Simulation summary

## hexagonal intermetallic AlSn [#187]
PET-OMAD-S (machine-learned potential) results
wavenumber of the lowest-lying optical phonon at the Brillouin zone centre (negative if imaginary): 119.8 cm-1

## wurtzite AlSb, -1% biaxial strain in the (11-20) plane
WC results
average volume per atom: 29.3 Å³ per atom
experiment: unstrained AlSb (F-43m): volume 28.86 Å³/atom (diffraction)